Calculated properties

PBEsol gives HfZr$_{2}$SiC$_{4}$ [P3m1] an average volume per atom of 15 Å^3/atom.

HSE06 gives Ta$_{2}$O$_{5}$ [Pmmn] (under biaxial strain of +3% in the (001) plane) a calculated bandgap energy of 3.5 eV. When unstrained Ta2O5 (phase not stated) is measured, the band gap is 4.2 eV (300 K).

PBEsol gives Ag2ZnVTe4 [I-4] (remark: without LO-TO splitting) a top zone-centre optical mode of 274 cm^-1.

rVV10 predicts that Tl$_{2}$ICl [Amm2] (+1% biaxial strain parallel to (001), zero out-of-plane strain) has a mean nearest-neighbour distance of 3.162 Å, a distance from thallium to the closest atom in its first coordination shell of 2.995 Å and a maximum first-shell bond length around thallium of 3.856 Å.

LDA predicts that B2 ScCu [Pm-3m] has a calculated bandgap energy of 0.0 eV. Measurements on it find a band gap of 0 eV (CsCl type, a metal, no gap).

HSE06 predicts that frankdicksonite (BaF$_{2}$) (+1.6% biaxial strain parallel to (110), zero out-of-plane strain) has a calculated smallest direct gap of 8.715 eV. In experiments on unstrained BaF2 (Fm-3m), the smallest direct gap is 11.0 eV (far-UV reflectance).

r2SCAN+SOC predicts that GaAl4PSb4 [R3m] has a calculated bandgap energy of 0.3 eV.

HSE06+D3 predicts that PNO$_{2}$F$_{6}$ [Cmmm] (at 0.5 GPa) (remark: doubtful: two programs disagree under rVV10) has an average volume per atom of 12 Å^3/atom.